Calculated properties

- TmY<sub>7</sub>Ac<sub>8</sub>O<sub>24</sub> in P-1, triclinic: r²SCAN shear modulus G 67 GPa, Young's modulus E 174 GPa
- MnAl2O4 in Pnma: r²SCAN+U shear modulus G 71 GPa, Young's modulus E 185 GPa; vs expt.: MnAl2O4 (Fd-3m): shear modulus = 88.7 GPa (single crystal, Brillouin scattering)
- smithite (AgAsS2) in C2/c: r²SCAN+rVV10 shear modulus G 15 GPa, Young's modulus E 39 GPa
- Os<sub>3</sub>IrB<sub>4</sub> in P-6m2, hexagonal: r²SCAN shear modulus G 194 GPa, Young's modulus E 493 GPa
- Ca2VO4(O2) in P21/c: r²SCAN+U shear modulus G 36 GPa, Young's modulus E 94 GPa
- BAsO<sub>3</sub> in Pna2<sub>1</sub>, orthorhombic: r²SCAN shear modulus G 8 GPa, Young's modulus E 19 GPa
- Sr<sub>4</sub>Al<sub>6</sub>WO<sub>16</sub> in I-4, tetragonal: r²SCAN shear modulus G 44 GPa, Young's modulus E 111 GPa
- Ca<sub>4</sub>ZrIr in P4/nmm, tetragonal: GGA-PBEsol shear modulus G 12 GPa, Young's modulus E 32 GPa
- ScHfN<sub>2</sub> in R-3m, rhombohedral: r²SCAN shear modulus G 186 GPa, Young's modulus E 444 GPa
- Ba<sub>3</sub>LaTi<sub>4</sub>O<sub>12</sub> in Im-3m, cubic: r²SCAN shear modulus G 110 GPa, Young's modulus E 275 GPa
- Mn<sub>2</sub>Co in P-3m1, trigonal: r²SCAN shear modulus G 70 GPa, Young's modulus E 172 GPa
- Cu<sub>2</sub>Re<sub>3</sub>O<sub>9</sub> in P6/mmm, hexagonal: r²SCAN shear modulus G 61 GPa, Young's modulus E 164 GPa
- CsRbKSb in F-43m: r²SCAN+rVV10 shear modulus G 10 GPa, Young's modulus E 24 GPa
- KCuHgSiTe<sub>4</sub> in P3<sub>1</sub>, trigonal: r²SCAN shear modulus G 16 GPa, Young's modulus E 41 GPa
- Bi2O3 in C2/c: r²SCAN+rVV10 shear modulus G 28 GPa, Young's modulus E 68 GPa; vs expt.: Bi2O3 (β (tetragonal)): Young's modulus = 90 GPa (490 nm film on fused quartz, (021) oriented, nanoindentation)
- Ba<sub>2</sub>Ni<sub>2</sub>Ag in P-3m1, trigonal: r²SCAN shear modulus G 9 GPa, Young's modulus E 23 GPa
- In3O4 in Fd-3m: r²SCAN shear modulus G 36 GPa, Young's modulus E 100 GPa
- PbHf(BO3)2 in R-3: r²SCAN shear modulus G 50 GPa, Young's modulus E 130 GPa
- Ba3C6NF2 in R3m: r²SCAN shear modulus G 45 GPa, Young's modulus E 115 GPa
- AgNi4O5 in C2/m: r²SCAN shear modulus G 60 GPa, Young's modulus E 162 GPa
- FeAlV<sub>2</sub>O<sub>8</sub> in P-1, triclinic: r²SCAN+U shear modulus G 70 GPa, Young's modulus E 183 GPa
- CdSi7P2 in I-4m2: r²SCAN shear modulus G 54 GPa, Young's modulus E 135 GPa
- Li2BeSiO4 in Pc: r²SCAN shear modulus G 79 GPa, Young's modulus E 193 GPa
- ScHf<sub>2</sub>NbN<sub>4</sub> in Cmmm, orthorhombic: r²SCAN shear modulus G 168 GPa, Young's modulus E 419 GPa